Simulation summary

DFT (r2SCAN) gives MgCdZn2S4 in Amm2, orthorhombic (under biaxial strain of +2.4% in the (010) plane) a directionally averaged hole effective mass (harmonic mean) of 0.482 mₑ, a strain energy of 8.933 meV per atom and an average in-plane stress (σ_xx + σ_yy)/2 (tensile > 0) of 2.843 GPa. PET-OMAD-S (machine-learned potential) predicts that Hf3Zr2N5 in R-3m, rhombohedral has an elastic stiffness coefficient c44 of 195.6 GPa, a Hill-averaged Poisson ratio of 0.258, a polycrystalline P-wave velocity of 6.315 km/s, a transverse sound velocity v_t of the polycrystalline aggregate of 3.608 km/s and a Debye temperature from elastic constants of 528.2 K. DFT-LDA gives HfVWN3 in P3m1, trigonal (pressure: 4.5 GPa) (remark: doubtful: the cell's symmetry or starting geometry may have kept it from a lower structure) a density of states N(E) averaged over approximately E_F ± 0.2 eV of 0.529 states/eV per atom. rVV10 predicts that SnMoS2Se2 in P3m1, trigonal (under biaxial strain of -0.75% in the (0001) plane) has a volume per atom of 22 Å^3/atom. DFT (r2SCAN) gives Cs2K3AgO2Te in P-4m2, tetragonal an electron effective mass m* of 0.57 mₑ. DFT (PBEsol) predicts that GaAlBN3 in P3m1, trigonal (pressure: 3 GPa) has an electron effective mass m* of 0.38 mₑ. DFT (r2SCAN) predicts that Ca3Ga8 in Immm, orthorhombic (under biaxial strain of -1% in the (001) plane) has a volume per atom of 21 Å^3/atom. vdW-DF gives HfNbC2 in P4/mmm, tetragonal a ΔE_f of -0.9 eV/atom. DFT (PBEsol) predicts that La3RuAl2O9 in P4/mmm, tetragonal has a mass density of 7.077 g/cc, an average nearest-neighbor distance of 2.051 angstrom, a unit-cell edge length a of 3.831 angstrom, a lattice constant c of 11.44 angstrom and an average distance from the Ru site to its 6 nearest neighbors of 1.947 angstrom. HSE06@PBE gives β-zinc metaphosphate (under uniaxial strain of -1% in the [100] direction) a theoretical minimum vertical band gap of 6.889 eV. PET-OMat-S (machine-learned potential) gives InGaN2 in Cm, monoclinic (under uniaxial strain of +1% in the [010] direction) a volume per atom of 14 Å^3/atom. PBE+D3(BJ) predicts that BiSbSeTe2 in R3m, rhombohedral (uniaxial [0001] strain of +2.4%, laterally clamped) has a strain energy of 2.070 meV per atom and a longitudinal stress in uniaxial tension (+) or compression (−) of 0.989 GPa. DFT (PBEsol) gives Ni2MnGa in I4/mmm, tetragonal a unit-cell edge length a of 3.731 angstrom, a lattice constant c of 6.663 angstrom, a mass density of 8.667 g/cc, an average nearest-neighbor distance of 2.501 angstrom, a shortest center-to-vertex distance in the Ni coordination polyhedron of 2.501 angstrom and a longest Ni–neighbour distance in the first coordination sphere of 2.638 angstrom. When it is measured, a = 3.852, c = 6.58 Å (non-modulated tetragonal martensite). When Ni2MnGa (L21, Fm-3m) is measured, the density is 8.13 g/cm³ (powder, X-ray density from cell 5.825 A, X-ray diffraction). DFT (r2SCAN) predicts that SrTiNi2Zn in Amm2 (-2% biaxial strain in the (001) plane) has a volume per atom of 18 Å^3/atom. optB88-vdW gives WSSe in P-3m1, trigonal a volume per atom of 20 Å^3/atom. DFT-LDA predicts that mercury(II) fluoride in Fm-3m, cubic has a theoretical minimum vertical band gap of 0.677 eV. HSE06@PBE gives a two-dimensional structure of In6Se5S a theoretical bandgap energy of 2.2 eV. PET-OMat-S (machine-learned potential) gives BaCoHfO4 in I4mm, tetragonal a volume per atom of 14 Å^3/atom. DFT (PBE) gives Zr2OsCu in P4/mmm (+0.8% uniaxial strain along [110]) (remark: doubtful: the differences between the cells may be largely numerical noise or rounding) a density of states N(E) averaged over approximately E_F ± 0.2 eV of 0.809 states/eV per atom and a mean Fermi velocity ⟨v_F⟩ of 3.227 10⁵ m/s. PET-MAD-S 1.6 (machine-learned potential) predicts that delta′-dititanium nitride (under biaxial strain of +1% in the (100) plane) has a volume per atom of 13 Å^3/atom. When unstrained Ti2N (I41/amd) is measured, the volume is 12.58 Å³/atom (diffraction). DFT (PBEsol) gives MnFeNi2 in Pmmm (-2.4% biaxial strain in the (001) plane) a volume per atom of 10 Å^3/atom. DFT (PBE) gives InGaO3 in R32 (+4.5% shear strain between [0001] and [1-100]) an average nearest-neighbor distance of 2.034 angstrom, a shortest center-to-vertex distance in the Ga coordination polyhedron of 1.979 angstrom and a longest Ga–neighbour distance in the first coordination sphere of 2.155 angstrom. PET-OMat-S (machine-learned potential) gives Na2Zn2CSe in P4mm, tetragonal (remark: without LO-TO splitting) a highest optical phonon frequency at Γ of 452 cm^-1. DFT (PBEsol) predicts that PbC5 in P3m1, trigonal has a volume per atom of 10 Å^3/atom.